Calculations on BaCu2Ge2O7 (space group Pnma) with r2SCAN meta-GGA yield a m_h* along c of 5.1 mₑ, a hole effective mass along b of 14 mₑ and a m*_h,a of 42 mₑ. Calculations on MgCu8In3 (space group R3m) with r2SCAN meta-GGA yield a lightness (L*) of 88, a CIELAB red-green coordinate a* of -1, a color parameter b* of 2 and a chroma in the CIE L*a*b* colour space of 3. Calculations on Fe5Sn(PO4)6 (space group R3) with r2SCAN+U shifted to the HSE06 gap yield a long-wavelength refractive index of 1.84, a clamped-ion dielectric permittivity ε(∞) of 3.37, a real part of the complex refractive index at 589 nm of 1.93, a birefringence Δn at long wavelengths of 0.041, a birefringence at 589 nm of 0.054 and an energy at which direct absorption first reaches 1 per micrometre of 1.29 eV. Calculations on C12H12CuN4O4 (space group C2/c) with r2SCAN+rVV10 yield a C44 of 13.4 GPa, a C55 of 13.6 GPa, a C66 of 5.8 GPa, a C15 of -3.8 GPa, a C25 of -7.1 GPa and a C35 of 0.9 GPa. Calculations on KGe2VCl8 (space group P-1) with r2SCAN+U+rVV10 yield a spin splitting between the valence band edges of 0.45 eV and an opposite-spin conduction band edge above the CBM of 1.20 eV. With r2SCAN meta-GGA, we obtain for CrPd2Pt (space group I-4m2) a Bader partial charge averaged over Cr sites of 1.10 e, a Bader partial charge averaged over Pd sites of -0.23 e and a Bader partial charge averaged over Pt sites of -0.63 e. With r2SCAN+rVV10, we obtain for Th4GeAsTe2 (space group P2/m) a worst-axis resistivity scaling figure of merit ρ_0 × λ of 23.5 ×10⁻¹⁶ Ω m². Calculations on SrV3O7 (space group Pmmn) with r2SCAN+U yield a Néel temperature T_N of 12 K, a T_MF of 46 K, a Curie–Weiss θ of 6.8 K, a magnon bandwidth of 45 meV and a maximum spin-wave velocity of 4.9 km s⁻¹. In the lab, SrV3O7 (Pnma) shows a Néel temperature of 35 K. With r2SCAN meta-GGA, we obtain for KCuCoSe3 (space group P2_1/m) a Bader partial charge averaged over K sites of 0.81 e, a Bader partial charge averaged over Cu sites of 0.40 e, a Bader partial charge averaged over Co sites of 0.62 e and a Bader partial charge averaged over Se sites of -0.61 e. With r2SCAN meta-GGA, we obtain for Y2Ir4GaSi3 (space group P-4m2) a lightness (L*) of 77, a CIELAB red-green coordinate a* of 2, a color parameter b* of 2 and a chroma in the CIE L*a*b* colour space of 3. Calculations on ThI2Br2 (space group C2/m) with r2SCAN+rVV10 yield a valence band DOS mass of 2.2 mₑ, a valence-band effective DOS at 300 K of 8.2e+19 per cm³ and an energy separation ΔE to the next valence band of 0.07 eV. Calculations on MgPt2Zn3Si2 (space group P3m1) with r2SCAN meta-GGA yield a Bader partial charge averaged over Mg sites of 1.64 e, a Bader partial charge averaged over Pt sites of -2.01 e, a Bader partial charge averaged over Zn sites of 0.41 e and a Bader partial charge averaged over Si sites of 0.58 e. Calculations on BaIn2ThCl8 (space group Pmmm) with r2SCAN+rVV10 shifted to the HSE06 gap yield a refractive index n_a at 589 nm of 1.98, an index of refraction along b at a wavelength of 589 nm of 2.05 and a refractive index n_c at 589 nm of 1.99. With r2SCAN meta-GGA, we obtain for Ba2Sr2In2N (space group I4_1/amd) a mass per unit volume of 5.12 g cm⁻³. With r2SCAN meta-GGA, we obtain for Y2NbPt3Ge4 (space group P-4m2) an Y-4d N(E_F) per eV per Y atom of 0.35, a Nb-4d N(E_F) per eV per Nb atom of 1.12, a Pt-5d N(E_F) per eV per Pt atom of 0.23, a Ge-4s N(E_F) per eV per Ge atom of 0.051 and a Ge-4p N(E_F) per eV per Ge atom of 0.17. Calculations on LuNbB4 (space group P6/mmm) with r2SCAN meta-GGA yield a number of electrons in occupied 5d states per Lu atom of 2.3, a Lu 5d-band center vs. E_F (occupied states) of -3.92 eV, a number of electrons in occupied 4f states per Lu atom of 14, a Lu 4f-band center vs. E_F (occupied states) of -4.20 eV, a number of electrons in occupied 4d states per Nb atom of 4.0 and a Nb 4d-band center vs. E_F (occupied states) of -4.15 eV.